DFT results

Calculations on Mg2Zn5O7 in Cm (-2.4% biaxial strain in the (001) plane) with SevenNet-0 (machine-learned potential) yield a strain energy of 9.360 meV atom⁻¹ and a mean biaxial stress (tension positive) of -5.038 GPa.
With DFT (PBEsol), we obtain for BiGa3LiTl3 in No. 99 a unit cell dimension a of 4.874 Å, a c lattice constant of 7.910 Å, a volumetric mass density of 9.175 g/cm³ and an avg. NN distance r_NN of 2.941 Å.
With PET-OMat-S (machine-learned potential), we obtain for CdGeP2Sb4 in No. 187 (at 3 GPa) a V/N of 23.2 Å³/atom.
With PBE+D3(BJ), we obtain for α-SnO in P4/nmm (-3.6% biaxial strain in the (001) plane, other dimensions held) (remark: doubtful) a strain energy of 27.63 meV atom⁻¹.
Calculations on a sheet of MoVS4 (-1% uniaxial strain in its plane, at right angles to a shortest lattice vector) with DFT (PBEsol) yield a DOS near E_F (about ±0.2 eV) of 0.540 states/eV per atom, a strain energy of 1.129 meV atom⁻¹ and a σ_2D (uniaxial, tensile positive) of -1.105 N/m.
With DFT (r2SCAN), we obtain for IrNi3CuAl5 in P4mm a unit cell dimension a of 2.911 Å, a c lattice constant of 14.55 Å, a volumetric mass density of 7.636 g/cm³ and an avg. NN distance r_NN of 2.507 Å.
With DFT (PBE), we obtain for NbSi6Ta2 in No. 21 (+2% biaxial strain in the (001) plane, other dimensions held) a DOS near E_F (about ±0.2 eV) of 0.342 states/eV per atom, a strain energy of 14.65 meV atom⁻¹ and a mean biaxial stress (tension positive) of 7.742 GPa.
Calculations on Sn4S7Se in R3m (+1.5% uniaxial strain along [1-100]) with DFT (PBE) yield an average strain perpendicular to the loading direction of -0.324 %.
With revPBE+D3(BJ), we obtain for wurtzite BP a V/N of 11.3 Å³/atom. When BP (F-43m) is measured, the volume is 11.68 Å³/atom (diffraction).
Calculations on CoGe2NiPd2Si2 in No. 6 with DFT (PBE) yield a formation energy from the elements of -0.38 eV per atom.
With DFT (LDA), we obtain for Co2FePt in No. 225 (on the lattice of FeCo2Ge) a net spin moment of 1.43 μB per atom.
With GW (G0W0 from PBE), we obtain for AlGa2P3 in I-4m2 (+3% biaxial strain in the (001) plane) a calculated direct band gap of 1.974 eV.
With DFT (PBEsol), we obtain for SnSi5Ge6 in P3m1 (+3% biaxial strain in the (0001) plane, other dimensions held) a strain energy of 21.53 meV atom⁻¹ and a mean biaxial stress (tension positive) of 4.857 GPa.
Calculations on InAlPSb in Pm with PET-OMAD-S+D3(BJ) (machine-learned potential) yield a formation energy from the elements of -0.11 eV per atom.
Calculations on BaCuFTe in No. 129 with DFT (LDA) yield a m_e* of 0.32 mₑ.
Calculations on GaAlNAs in P3m1 with optB88-vdW yield a calculated bandgap energy of 0.00 eV.